{"compound": "TiRh6Au2", "space_group": "Immm", "method": "r2SCAN", "volume per atom [A^3/atom]": 14.7}
{"compound": "C10H14O4Pt", "space_group": "P-1", "system": "at 2 GPa", "experiment": "C10H14O4Pt (P-1) at ambient pressure: volume 9.54 Å³/atom (200 K, diffraction)", "method": "HSE06+D3", "volume per atom [A^3/atom]": 8.3}
{"compound": "As₃GaIn₅P₃", "space_group": "Cm, #8", "method": "r2SCAN", "volume per atom [A^3/atom]": 26.1}
{"compound": "Cu3Ti-type Cu₃Sn", "experiment": "volume 14.05 Å³/atom (diffraction)", "method": "PET-OMat-S (machine-learned potential)", "volume per atom [A^3/atom]": 14.5}
{"compound": "ordered FeGe₂Se₀.₅Te₂.₅", "space_group": "C2/m, #12", "method": "SevenNet-0 (machine-learned potential)", "volume per atom [A^3/atom]": 22.9}
{"compound": "CaMg₃N₈Ti₄", "space_group": "P1, #1", "method": "PBEsol", "volume per atom [A^3/atom]": 12.7}
{"compound": "Cd₂Mg₆Se₉Te₃Zn₄", "space_group": "Pm, #6", "method": "PET-OMat-S (machine-learned potential)", "volume per atom [A^3/atom]": 28.0}
{"compound": "delta-Al₃Ni₂", "space_group": "P3̄m1, #164", "method": "rMS-RPBEl", "volume per atom [A^3/atom]": 13.7}
{"compound": "WTi4", "space_group": "C2/m", "method": "PBEsol", "volume per atom [A^3/atom]": 16.2}
{"compound": "ordered InTe₀.₅Se₀.₂₅S₀.₂₅", "space_group": "R3m, #160", "system": "under biaxial strain of +0.75% in the (0001) plane", "method": "r2SCAN+D3(BJ)", "volume per atom [A^3/atom]": 32.0}
{"compound": "PdAuSn2", "space_group": "P-3m1", "system": "at 2 GPa", "method": "OFR2", "volume per atom [A^3/atom]": 20.6}
{"compound": "RuPt4Zn", "space_group": "P4/mmm", "method": "PET-OMat-S (machine-learned potential)", "volume per atom [A^3/atom]": 14.9}
{"compound": "brookite (titania)", "experiment": "volume 10.72 Å³/atom (diffraction)", "method": "rigid-ion Morse (force field)", "volume per atom [A^3/atom]": 10.8}
{"compound": "VAg3", "space_group": "I4/mmm", "method": "PBEsol", "remark": "not the ground state", "volume per atom [A^3/atom]": 16.3}
{"compound": "La₈O₈STe₃", "space_group": "P4/mmm, #123", "method": "PBEsol", "volume per atom [A^3/atom]": 21.0}
{"compound": "TiNbGaC", "space_group": "P-6m2", "method": "PET-OMat-S (machine-learned potential)", "volume per atom [A^3/atom]": 14.3}
{"compound": "HgIr₄Tl₃", "space_group": "P4/mmm, #123", "method": "vdW-DF-cx", "volume per atom [A^3/atom]": 17.5}
{"compound": "Ge3Se4", "space_group": "C2/m", "system": "+0.8% biaxial strain in the (010) plane", "method": "MACE-MPA-0 (machine-learned potential)", "volume per atom [A^3/atom]": 23.9}
{"compound": "Yb2O2S", "space_group": "P-3m1", "system": "at 3 GPa", "method": "r2SCAN", "volume per atom [A^3/atom]": 15.0}
{"compound": "N₅RuZr₅", "space_group": "C2/m, #12", "system": "+3% strain applied along the [100] axis", "method": "SevenNet-l3i5 (machine-learned potential)", "volume per atom [A^3/atom]": 13.2}
{"compound": "IrNi₅", "space_group": "P6̄2m, #189", "system": "under biaxial strain of +0.75% in the (0001) plane", "method": "PBEsol", "volume per atom [A^3/atom]": 11.2}
{"compound": "NiAs-type zirconium monotelluride", "experiment": "volume 22.49 Å³/atom (diffraction)", "method": "r2SCAN", "volume per atom [A^3/atom]": 24.1}
{"compound": "Al₅Mo", "space_group": "P6₃22, #182", "experiment": "volume 15.43 Å³/atom (diffraction)", "method": "HSE06", "volume per atom [A^3/atom]": 15.2}
{"compound": "CaGa4O7", "space_group": "C2/c", "system": "+1.6% uniaxial strain along [100]", "experiment": "unstrained CaGa4O7 (C2/c): volume 13.36 Å³/atom (diffraction)", "method": "GFN1-xTB (tight binding)", "volume per atom [A^3/atom]": 13.4}
{"compound": "RhPt2AlGa", "space_group": "Cmmm", "system": "+2.4% biaxial strain in the (100) plane", "method": "MACE-MPA-0 (machine-learned potential)", "volume per atom [A^3/atom]": 15.3}
{"compound": "Br₁₂CrCs₄Ge", "space_group": "R3̄m, #166", "method": "PBEsol", "volume per atom [A^3/atom]": 32.9}
{"compound": "AuMn₅", "space_group": "Cmmm, #65", "method": "r2SCAN", "volume per atom [A^3/atom]": 15.3}
{"compound": "CaIrMg₂", "space_group": "Cmcm, #63", "system": "under biaxial strain of +1% in the (001) plane", "method": "r2SCAN", "volume per atom [A^3/atom]": 22.3}
{"compound": "ordered Mn₂HgS₂.₅Se₀.₅", "space_group": "P3m1, #156", "method": "PBEsol", "volume per atom [A^3/atom]": 23.1}
{"compound": "InVO4", "space_group": "Cmcm", "system": "+1% biaxial strain in the (001) plane", "experiment": "unstrained InVO4 (Cmcm): volume 13.53 Å³/atom (diffraction)", "method": "r2SCAN", "volume per atom [A^3/atom]": 13.7}
{"compound": "δ-hafnium mononitride", "experiment": "volume 11.53 Å³/atom (diffraction)", "method": "PBEsol", "volume per atom [A^3/atom]": 11.3}
{"compound": "ErS₂Tl", "space_group": "R3̄m, #166", "experiment": "volume 25.41 Å³/atom (diffraction)", "method": "HISS", "volume per atom [A^3/atom]": 25.8}